Computed values

With GGA-PBEsol, we obtain for CuBSe₂ in C2/m, monoclinic a calculated bandgap of 0.00 eV.
Calculations on MgRhCu2 in I-4m2 with HSE yield a calculated bandgap of 0.00 eV.
Calculations on VSn₂S₅Se in P3m1, trigonal with rVV10 yield a calculated bandgap of 0.00 eV.
Calculations on CuSi₂P₃ in Imm2, orthorhombic with HSE yield a calculated bandgap of 0.32 eV.
In experiments on Ga0.75Al0.25N (alloy, P63mc), the band gap is 3.95 eV (film, 106 nm, 300 K, spectroscopic ellipsometry). Calculations on ordered Ga₀.₇₅Al₀.₂₅N in Amm2, orthorhombic (uniaxial strain ∥ [001]: +3%, transverse dimensions constant) with LMBJ yield a calculated bandgap of 3.12 eV.
With vdW-DF-C09, we obtain for ordered Mg₀.₁₂₅Zn₀.₈₇₅O in P3m1, trigonal ((0001)-plane biaxial strain: -1.5%) a calculated bandgap of 1.16 eV.
Calculations on Zr₂MnCo₆Sn₃ in Immm, orthorhombic with HSE yield a calculated bandgap of 0.00 eV.
With HSE, we obtain for Mg₂ZnCu₂O₅ in Imm2, orthorhombic (remark: doubtful) a calculated bandgap of 1.80 eV.